Simulation summary

PBE+D3(BJ) run on 1T-SnS2, (0001) biaxial strain, ε = +1% finished: lattice strain Δd/d0 of the (0001) planes = -0.975 %
r2SCAN run on cubic Rb3Sb finished: volume per atom = 43 A^3/atom
r2SCAN run on wurtzite BeTe finished: electron effective mass = 0.35 m₀
PET-OMat-S+D3(BJ) (machine-learned potential) run on half-Heusler PdTiGe finished: arithmetic mean of the Voigt and Reuss shear moduli = 55.27 GPa, Young's modulus E in the Hill approximation = 148.0 GPa, elastic constant C11 = 200.0 GPa, elastic constant C12 = 130.1 GPa, elastic constant C44 = 75.17 GPa, polycrystalline Poisson's ratio ν (Hill average) = 0.339
PET-OMat-S (machine-learned potential) run on GaScN2 (#166), under 4 GPa finished: volume per atom = 10 A^3/atom
PET-OMAD-S (machine-learned potential) run on cubic RuSe2 finished: volume per atom = 17 A^3/atom [experimental value: volume 17.41 Å³/atom (diffraction)]
PBEsol run on CaAl2Si2-type Mg2BaAs2 finished: volume per atom = 27 A^3/atom
PBEsol run on Ga3P2As (#119) finished: electron effective mass = 0.09 m₀
r2SCAN run on AlB2-type YB2 (P6/mmm) finished: basal-plane ρe-ph at 300 K = 14.18 μΩ·cm, phonon-limited resistivity along the c axis at 300 K = 15.70 μΩ·cm, electron-phonon mass enhancement parameter λ = 0.415, electron mean free path at 300 K = 9.719 nm [experimental value: resistivity 39 μΩ cm (AlB2 type, single crystal, in the basal plane), resistivity 39 μΩ cm (298 K)]
optB88-vdW run on AlBN2 (#115), (110) biaxial strain, ε = +2% finished: harmonic mean of the directional hole effective masses = 0.703 m₀, E(ε) − E(0) = 8.887 meV atom⁻¹, ⟨σ∥⟩ (tension positive) = 8.640 GPa
PET-OMAD-S (machine-learned potential) run on MoB2 (#194) finished: bulk elastic modulus = 272 GPa [experimental value: MoB2 (R-3m): bulk modulus 296 GPa (powder, synchrotron XRD in diamond anvil cell)]
LDA run on GeSSe (#156), -0.5% axial strain in the [0001] direction finished: volume per atom = 20 A^3/atom